Calculated properties

SevenNet-0 (machine-learned potential) gives Au₄AgSn (C2/m, monoclinic) a formation energy of -0.08 eV/atom.
HSE predicts that a free-standing 2D crystal of Zr₃NbS₈ (R3̄m, rhombohedral) (1 layer) (remark: doubtful: it includes the strain energy of another functional's geometry) has a formation energy of -1.54 eV/atom.
PET-OMat-S (machine-learned potential) predicts that Ru3Ga2Al (Cmmm) has a formation energy of -0.38 eV/atom.
GGA-PBEsol gives Mo₂Ru₃Ni (P3m1, trigonal) a formation energy of 0.10 eV/atom.
GGA-PBEsol predicts that TiRuO₃ (P2₁/m, monoclinic) has a formation energy of -1.89 eV/atom.
r²SCAN+D3(BJ)-ATM predicts that BaPdAgZn (R3m, rhombohedral) has a formation energy of -0.40 eV/atom.
HSE gives TiMoCoAl (F4̄3m, cubic) (remark: doubtful) a formation energy of -0.07 eV/atom.
r²SCAN+D3(BJ)-ATM predicts that Pt₄Ag (R3̄m, rhombohedral) (remark: doubtful: it includes the strain energy of another functional's geometry) has a formation energy of -0.01 eV/atom.
AM05 predicts that Ba₂Au₆SiGe (P4mm, tetragonal) (remark: doubtful: it includes the strain energy of another functional's geometry) has a formation energy of -0.54 eV/atom.
SevenNet-0 (machine-learned potential) gives Ca₈PtIn₂ (C2/m, monoclinic) a formation energy of -0.42 eV/atom.
GGA-PBEsol predicts that NaAg₃ZrSeS₃ (R3m, rhombohedral) has a formation energy of -0.75 eV/atom.
PET-OMat-S (machine-learned potential) predicts that Mg₃Y₂Co₂ (Cmmm, orthorhombic) has a formation energy of -0.15 eV/atom.
r²SCAN gives RhPdGa (I4mm) a formation energy of -0.49 eV/atom.
HSE predicts that HfAuIn (P-6m2) (remark: doubtful: it includes the strain energy of another functional's geometry) has a formation energy of -0.34 eV/atom.
r²SCAN+rVV10 predicts that Mn₂FePtNi₄ (Cmmm, orthorhombic) has a formation energy of -0.23 eV/atom.
r²SCAN+rVV10 predicts that Sc₃CoCu₂ (P4/mmm, tetragonal) (remark: doubtful: it includes the strain energy of another functional's geometry) has a formation energy of -0.30 eV/atom.
r²SCAN gives La₄P₄SeS₃ (Pmn2₁, orthorhombic) a formation energy of -1.88 eV/atom.
optB86b-vdW predicts that kyanite (Al₂SiO₅) (remark: doubtful: it includes the strain energy of another functional's geometry) has a formation energy of -3.17 eV/atom. When it is measured, the formation enthalpy is -2590 kJ/mol (298.15 K, solution calorimetry and heat capacities).
r²SCAN gives NbMoN₂ (P3̄1m, trigonal) a formation energy of -0.83 eV/atom.
SevenNet-0 (machine-learned potential) gives TiMnPd₆Zn₈ (I4/mmm, tetragonal) a formation energy of -0.46 eV/atom.
DFT-LDA gives Ag₂RhCl₆ (R3̄, rhombohedral) (remark: doubtful: it includes the strain energy of another functional's geometry) a formation energy of -0.67 eV/atom.
GGA-PBEsol predicts that Fe3Co3Pt2 (Fmmm) has a formation energy of -0.08 eV/atom.
r²SCAN gives TiTaMoIr (F4̄3m, cubic) a formation energy of -0.65 eV/atom.
r²SCAN gives IrGe (Pnma, orthorhombic) a formation energy of -0.35 eV/atom. In the lab, it shows a formation enthalpy of -66.2 kJ/mol, or -0.343 eV per atom (by direct synthesis calorimetry).